trigonal KAuSeO6 in P312, at 12 GPa
functional: HSE06 hybrid DFT
computed smallest direct gap: 2.880 eV

NbWSi2 in Pmmm, at 3 GPa
functional: DFT-LDA
volume: 14.3 Å³ per atom

tetragonal Sc2InAl2N5 in I4/mmm
functional: DFT (PBEsol)
energy of formation: -1.25 eV per atom

trigonal MgCoO2 in P3m1
functional: DFT (PBEsol)
remark: not the ground state
lowest optical phonon at the zone centre (negative if imaginary): 119.1 cm⁻¹

Fe3S4 in F-43m
functional: DFT (PBEsol)
net moment: 0.43 μB per atom
observed: Fe3S4 (Fd-3m): saturation moment per atom 0.5343 μB (powder, 5 K, magnetometry)

orthorhombic HfTaSi4 in Pmma, on the lattice of TiTaSi4
functional: DFT-LDA
mean distance to the nearest neighbour: 2.480 Å
mean distance from the Hf site to its 10 nearest neighbours: 2.669 Å

rhombohedral PbSiCTe in R3m
functional: HSE06+SOC
computed smallest direct gap: 0.922 eV

tetragonal TiWZn6 in P4/mmm, +2% biaxial strain in the (001) plane
functional: DFT-LDA
computed band gap: 0.00 eV

Ni4SiGe3 in Pm, +1.2% shear strain between [001] and [010]
functional: r2SCAN meta-GGA
density of states within about 0.2 eV of the Fermi level: 0.267 states/eV per atom
energy relative to the unstrained cell: 0.530 meV/atom
shear stress: 1.081 GPa

rhombohedral Zn5SSe2Te2 in R3m, +2.4% uniaxial strain along [11-20]
functional: DFT (PBE)
remark: doubtful: the differences between the cells may be largely numerical noise or rounding
mean electron mass: 0.08 electron masses

rhombohedral Zn5S2SeTe2 in R3m
functional: DFT-LDA
mean electron mass: 0.10 electron masses

InTe in P-6m2
functional: PBE+D3(BJ)
shear modulus (Hill average): 13.50 GPa
Young's modulus (Hill average): 33.99 GPa
elastic constant C11: 50.37 GPa
elastic constant C12: 17.96 GPa
elastic constant C13: 12.10 GPa

MgTiO3 in C2/m, +4.5% biaxial strain in the (001) plane
functional: r2SCAN meta-GGA
computed smallest direct gap: 3.362 eV
observed: unstrained MgTiO3 (geikielite, R-3): band gap 3.7 eV

tetragonal La2AlGaO6 in P4/mmm
functional: DFT (PBEsol)
energy of formation: -3.07 eV per atom

tetragonal ordered Sn0.5Si0.5O2 in I-4
functional: DFT (PBE)
remark: without LO-TO splitting
top optical phonon: 898 cm⁻¹

rhombohedral GeBiSbTe4 in R3m, -0.8% uniaxial strain along [1-100]
functional: rev-vdW-DF2
energy relative to the unstrained cell: 0.370 meV/atom
uniaxial stress, positive in tension: -0.382 GPa